Experiment gives PbO (P4/nmm) a volume of 19.64 Å³/atom (2 K, diffraction). Calculations on α-PbO in P4/nmm with rVV10 yield a cell volume per atom of 20.8 Å3/atom. With r²SCAN, we obtain for TaRhCo2 in P4/mmm (-2% biaxial strain in the (100) plane) a cell volume per atom of 12.4 Å3/atom. With PET-OMat-S (machine-learned potential), we obtain for Hf7AlC2N2 in Pmm2, no. 25 (P = 12 GPa) a cell volume per atom of 14.5 Å3/atom. Calculations on TiNbO4 in C2/m with PBEsol yield a cell volume per atom of 12.6 Å3/atom. Calculations on CaRhO6Br in P312 (-2.4% biaxial strain in the (0001) plane) with BLYP yield a cell volume per atom of 13.0 Å3/atom. With r2SCAN+rVV10, we obtain for PdSe5SF2 in P1 a cell volume per atom of 21.7 Å3/atom. Experimentally, unstrained Nb2Se3 (P21/m) has a volume of 20.02 Å³/atom (diffraction). Calculations on Nb2Se3 in P21/m (+1.2% biaxial strain in the (100) plane) with HSE06 yield a cell volume per atom of 20.5 Å3/atom. Calculations on BaCo2Si in P63/mmc with HSE06 (remark: doubtful) yield a cell volume per atom of 21.9 Å3/atom.